First-principles data

compound  space group  case  experiment  method  remark  theoretical direct gap Eg,dir [eV]
Li3N  P6/mmm  +1% uniaxial strain along [0001]  -  GW (G0W0@PBEsol)  doubtful: the differences between the cells may be largely numerical noise or rounding  2.014
tetragonal LaOBiSe2  P4/nmm  in the unit cell of LaOBiS2  -  DFT-LDA  -  0.370
tetragonal Ba2TiZrO6  P4/mmm  under uniaxial strain of +2% in the [100] direction, other dimensions fixed  -  r2SCAN meta-GGA  -  2.695
tetragonal Pb2HfTiO6  P4/mmm  -  -  AM05  -  1.704
trigonal LaYO3  P3m1  (0001) plane strained biaxially by +2%  -  GW (G0W0@PBE)  -  5.896
InGa3O6  Cm  -  In0.5Ga1.5O3 (alloy, monoclinic beta-Ga2O3 type (dominant), C2/m): band gap 4.55 eV (film)  HSE06 hybrid DFT  -  3.614
Cs2Sn2Cl3Br3  P4mm  -  CsSnCl1.5Br1.5 (alloy, Pm-3m): band gap 2.26 eV (diffuse reflectance)  DFT-LDA  -  0.737
orthorhombic ordered Ge0.25Si0.75  Cmcm  -  -  GW (G0W0@PBEsol)  -  1.047
Mg6WSO12  R-3  -  -  HSE06@PBE  -  5.066
Sr2MgWO6  Fm-3m  at 2 GPa  Sr2MgWO6 (I4/m) at ambient pressure: optical gap 3.6 eV (at room temperature, from the onset of optical absorption)  PW91  -  2.912
rhombohedral PbSi5N8  R-3m  -  -  GFN1-xTB (tight binding)  -  1.902
hexagonal BaHgPbSe3  P-6  -  -  DFT (PBE)  -  1.065
GaAl2Sb3  Imm2  +0.75% uniaxial strain along [010]  -  HSE06@PBE  -  1.550
monoclinic ordered WS1.25Se0.75  Pm  (001) plane strained biaxially by -1%  -  HSE06@PBE  -  1.550
orthorhombic Ca2YInSe5  Cmc2_1  -  -  r2SCAN meta-GGA  -  1.870
zinc-blende AlN  -  -  AlN (F-43m): smallest direct gap 5.93 eV (film, spectroscopic ellipsometry)  PBE+D3(BJ)  -  4.236